Computed values

| Compound | Space group | System | measured | Functional | Remark | Result |
|---|---|---|---|---|---|---|
| β-GaSe | P63/mmc | +1% uniaxial strain along [0001] | unstrained GaSe (P63/mmc): volume = 24.13 Å³/atom (diffraction) | HSE06+D3 | - | volume 25 Å³/atom |
| SbB3P3As | Cm | - | - | PET-OMat-S (machine-learned potential) | - | lowest optical phonon at the zone centre (negative if imaginary) 43.30 cm⁻¹ |
| AlIn₄Sb₃As₂ | R3m | - | - | PET-OMat-S (machine-learned potential) | - | bulk modulus 43 GPa |
| PbSnO₃ | R3̄ | - | PbSnO3 (Fd-3m): band gap = 2.8 eV (powder, UV-vis diffuse reflectance) | PBEsol | - | computed band gap 2.8 eV |
| Fe₃AlSiGe | P4/mmm | - | - | MS2 | - | density of states within about 0.4 eV of the Fermi level 0.444 states/eV per atom |
| LaScPtNiZn₄ | Amm2 | - | - | r2SCAN | - | energy of formation -0.5 eV/atom |
| PbMgSSe | P2/m | - | - | PET-OMAD-S (machine-learned potential) | - | energy of formation -0.8 eV/atom |
| Fe₃Au₅ | P2/m | on the lattice of Fe3Ir5 | - | PBEsol | doubtful | net moment 0.0 μB/atom |